Computed values

tetragonal RhPt [P4/nmm] was studied in r2SCAN, where its volume equals 14.6 Å³/atom. Experimentally, HgS (F-43m) has a volume of 25.05 Å³/atom (diffraction). Within N12-SX, beta-HgS [F-43m] is found to have a volume of 25.9 Å³/atom. Within GAM, rhombohedral In<sub>3</sub>Ga<sub>2</sub>As<sub>2</sub>Bi<sub>3</sub> [R3m] is found to have a volume of 35.7 Å³/atom. monoclinic ordered LiTlS<sub>0.5</sub>Te<sub>1.5</sub> [C2] (under biaxial strain of -0.5% in the (001) plane) was studied in MACE-MPA-0 (machine-learned potential), where its volume equals 31.5 Å³/atom. As measured, La2O3 (Ia-3) has a volume of 18.62 Å³/atom (diffraction). hexagonal lanthanum oxide [P-3m1] was studied in PET-MAD-S 1.6 (machine-learned potential), where its volume equals 16.3 Å³/atom. tetragonal Ti<sub>2</sub>Rh [I4/mmm] (under biaxial strain of +1% in the (100) plane) was studied in HSE06, where its volume equals 15.3 Å³/atom. In experiments on unstrained NiTiO3 (R-3), the volume is 10.11 Å³/atom (diffraction). Within SevenNet-l3i5 (machine-learned potential), ilmenite-type nickel titanate (-1.5% axial strain in the [0001] direction) (remark: not the ground state) is found to have a volume of 10.3 Å³/atom. When unstrained Si (Fd-3m) is measured, the volume is 20.02 Å³/atom (298 K, diffraction). bct silicon [I4/mmm] (+0.75% axial strain in the [001] direction) was studied in spline MEAM (force field), where its volume equals 20.8 Å³/atom. Within revTPSS, tetragonal ordered Sn<sub>0.5</sub>Ge<sub>0.25</sub>Si<sub>0.25</sub> [P-4m2] (under biaxial strain of -1% in the (001) plane) is found to have a volume of 27.8 Å³/atom. Within CHGNet 0.3.0 (machine-learned potential), trigonal CrTiSi<sub>3</sub>C<sub>5</sub> [P3m1] (under biaxial strain of +1% in the (0001) plane) is found to have a volume of 11.0 Å³/atom. Within SevenNet-0+D3(BJ) (machine-learned potential), rhombohedral ZnS<sub>2</sub>C<sub>2</sub>O<sub>6</sub>F<sub>6</sub> [R-3] is found to have a volume of 13.1 Å³/atom. Within r2SCAN+rVV10, rhombohedral Ti<sub>2</sub>NiAl<sub>3</sub> [R-3m] is found to have a volume of 14.6 Å³/atom. NiGaSn [F-43m] was studied in SevenNet-l3i5 (machine-learned potential), where its volume equals 17.9 Å³/atom. tetragonal YGaGe<sub>2</sub> [P4/mmm] was studied in MACE-MPA-0 (machine-learned potential), where its volume equals 20.1 Å³/atom. rhombohedral Hf<sub>2</sub>Cr<sub>3</sub>Mn [R-3m] (+3.6% axial strain in the [11-20] direction) was studied in AM05, where its volume equals 14.2 Å³/atom. hexagonal PtNi<sub>5</sub> [P-6m2] (under biaxial strain of +1.5% in the (0001) plane) was studied in MS-B86bl, where its volume equals 11.9 Å³/atom.